Calculated properties

With PBEsol, we obtain for the (100) surface of E-phase TiNiSi (6.2 Å thick) (remark: doubtful: it includes the strain energy of another functional's geometry) a specific surface energy of 3.03 J/m^2.

With MACE-MPA-0 (machine-learned potential), we obtain for Sn2Ge3Si7 (space group P3m1) an arithmetic mean of the Voigt and Reuss shear moduli of 33.08 GPa, a Hill Young's modulus E_H of 85.80 GPa, a second-order elastic constant C11 of 118.1 GPa, a second-order elastic constant C12 of 49.87 GPa, a second-order elastic constant C13 of 41.95 GPa and a second-order elastic constant C33 of 129.9 GPa.

Calculations on AlBN2 (space group Cm) with r²SCAN (remark: doubtful) yield a hole effective mass (harmonic mean over directions) of 0.944 m₀.

Calculations on BaPb3S2O10 (space group Cm) with PW91 yield a hole effective mass (harmonic mean over directions) of 2.671 m₀ and a ΔH_mix relative to Pb2SO5 (C2/m) and Ba2SO5 (C2/m) of -25.76 meV per atom.

With CHGNet 0.3.0 (machine-learned potential), we obtain for the (001) surface of cubic V4GaS8 (9.6 Å thick) a specific surface energy of 0.16 J/m^2.

With r2SCAN+D3(BJ), we obtain for the (11-20) surface of caesium hexafluoroantimonate (space group R-3) (7.6 Å thick) (remark: doubtful: it includes the strain energy of another functional's geometry) a specific surface energy of 0.17 J/m^2.

With r2SCAN+D3(BJ), we obtain for the (110) surface of Li2AuGa (space group F-43m) (4.4 Å thick) a N(E) within ~0.2 eV of E_F of 0.235 states/eV per atom.

Calculations on CaB2SnO6 (space group R-3) with SevenNet-0 (machine-learned potential) yield a volume per atom of 11.4 Å³ per atom. Experiment gives CaB2SnO6 (R-3) a volume of 10.96 Å³/atom (diffraction).

With LDA, we obtain for niobium replacing titanium in sodium lanthanum titanate (space group I-42m) (x_Nb = 25%) a calculated largest E_g near the Fermi energy of 2.269 eV and a calculated occupied-unoccupied gap of 0.000 eV.

Calculations on the (001) surface of CoAs2 (space group P21/c) (5.3 Å film) with rVV10 (remark: doubtful: it includes the strain energy of another functional's geometry) yield a specific surface energy of 1.13 J/m^2.

With PBEsol, we obtain for CoCrSi2 (space group P21) a volume per atom of 11.2 Å³ per atom.

With PBEsol, we obtain for the (100) surface of GaAlP2 (space group P-4m2) (9.7 Å film) an ionization energy of 5.53 eV.

With r²SCAN, we obtain for Pb4SnSe5 (space group R-3m) a calculated minimum direct band gap of 0.279 eV.

Calculations on N substituting for C in a sheet of YCBr (25% N) with LDA (remark: doubtful) yield an E_vac − E_F of 4.75 eV.

With PBEsol, we obtain for a neutral silver vacancy defect in KRbAgAlF6 (space group F-43m) (40-atom host supercell, chemical potentials taken from the elemental phases) a formation enthalpy of 0.41 eV.

Calculations on selenium replacing phosphorus (site 2 of 2) in Ti2P (space group P31m) (1/9 substitution) with PBEsol yield an a of 6.584 Å, a lattice constant c of 3.463 Å, a mean dopant–neighbour distance over the 9 closest atoms of 2.647 Å and a volume change per atom of 0.842 %.

With PBEsol, we obtain for CsMnP (space group P4/nmm) a volume per atom of 29.3 Å³ per atom. Experimentally, it has a volume of 26.67 Å³/atom (diffraction).

With r²SCAN, we obtain for RbAuI3 (space group C2/m) a calculated E_g of 0.84 eV. Experimentally, it has a band gap of 1.11 eV (distorted double perovskite, monoclinic, powder absorption spectroscopy).

With PBE, we obtain for phosphorus replacing silicon (site 4 of 6) in ordered Ge0.25Si0.75 (space group Cm) (x_P = 4.17%) a calculated occupied-unoccupied gap of 0.000 eV.

Calculations on BaTeO3 (space group P21/m) with r²SCAN yield an a of 4.623 Å, a b-axis lattice constant of 5.937 Å, a lattice constant c of 7.094 Å, a crystallographic density D_x of 5.559 g/cm^3, an average nearest-neighbor distance of 2.047 Å and a lattice parameter β (conventional cell) of 106.2 degrees. As measured, BaTeO3 (P21/m) has a = 4.633, b = 5.943, c = 7.104 Å (X-ray diffraction, on the paper's own axes).

With LDA, we obtain for the (111) surface of Mg3Lu (space group Pm-3m) (5.2 Å thick) an E_vac − E_F of 3.88 eV.

Calculations on the (001) surface of rutile-type rhodium(IV) oxide (7.7 Å thick) with PBEsol yield a calculated E_g of 0.00 eV.

With PBE, we obtain for the (11-20) surface of ScTe2Sb3Se (space group R3m) (4.2 Å thick) an E_vac − E_F of 4.46 eV.

Calculations on the (100) surface of PtNiGe (space group Pmmn) (5.6 Å thick) with PBE yield an E_vac − E_F of 4.90 eV.